Crystal; Space group; Theory; Remark; ΔH_f [eV atom⁻¹]; expt.
RuNi2Co2; R-3m, no. 166; PET-OMat-S (machine-learned potential); not the ground state; 0.11; -
skutterudite rhodium triantimonide; -; revPBE; doubtful: it includes the strain energy of another functional's geometry; -0.31; formation enthalpy -135.2 kJ/mol (powder, high-temperature direct synthesis calorimetry)
CoRuZrSi2; I-4m2, no. 119; GGA-PBE; -; -0.78; -
PdPtTi2Si2; Pmn21, no. 31; r²SCAN; -; -0.98; -